{"formula": "CrHf2Mn2N5", "sg": "C2/m", "xc": "DFT (r2SCAN)", "ΔE_f [eV per atom]": -1.21}
{"formula": "Na2Rh9Tl2Pb6", "sg": "P6/mmm", "xc": "DFT (r2SCAN)", "ΔE_f [eV per atom]": -0.13}
{"formula": "LiMoN2", "sg": "R3m", "xc": "DFT-PBEsol", "ΔE_f [eV per atom]": -0.64, "expt.": "LiMoN2 (R3): formation enthalpy = -390 kJ/mol (high-temperature calorimetry)"}
{"formula": "IrMn2", "sg": "P4/mmm", "xc": "DFT (r2SCAN)", "ΔE_f [eV per atom]": -0.41}